First-principles data

We ran r2SCAN+U on Zn$_{3}$Cr$_{3}$O$_{8}$ (space group R$\bar{3}$m, no. 166) and found that its atomic volume is 10.4 Å^3/atom.

When Sc$_{5}$NiPd$_{2}$ (space group Pbam, no. 55) is calculated with r²SCAN, the plasma energy ħω_p is 2.38 eV, the root-mean-square Fermi velocity is 2.20 ×10⁵ m/s, the product of resistivity and mean free path is 21.0 ×10⁻¹⁶ Ω m², the min. plasma freq. is 1.86 eV, the ħω_p (max) is 2.83 eV and the ρλ product along the best axis is 16.9 ×10⁻¹⁶ Ω m².

When Sr$_{2}$Pt (space group Fm$\bar{3}$m, no. 225) is calculated with r²SCAN, the ΔH$_{f}$ is -0.71 eV per atom.

We ran r²SCAN on chi-phase Sc$_{5}$Re$_{24}$ and found that its ε$_{2}$^inter(0.5 eV) is 80, its ε$_{2}$^inter(0.75 eV) is 54, its ε$_{2}$^inter(1 eV) is 53, its ε$_{2}$^inter(1.25 eV) is 34, its ε$_{2}$^inter(1.5 eV) is 34 and its ε$_{2}$^inter(2 eV) is 35.

When Rb$_{2}$VCl$_{5}$F (space group I4mm, no. 107) is calculated with r2SCAN+U+rVV10, the spacing between the uppermost valence band and the next one of like spin is 0.14 eV.

When Ta12MoO33 (space group C2) is calculated with r²SCAN, the average QTAIM charge of Ta is 3.05 e, the average QTAIM charge of Mo is 2.78 e and the average QTAIM charge of O is -1.19 e.

When FeCo (space group Imma, no. 74) is calculated with r²SCAN, the atomic volume is 11.4 Å^3/atom. As measured, FeCo (Pm-3m) has a volume of 11.66 Å³/atom (diffraction).

When Rb$_{2}$SrThS$_{4}$ (space group P2/m, no. 10) is calculated with r2SCAN + spin-orbit coupling, the valence-band spin splitting is 0.00 meV, the valence-band spin-splitting coefficient α is 0.00 eV Å, the conduction-band spin splitting Δ$_{c}$ is 0.00 meV and the conduction-band spin-splitting coefficient α is 0.00 eV Å.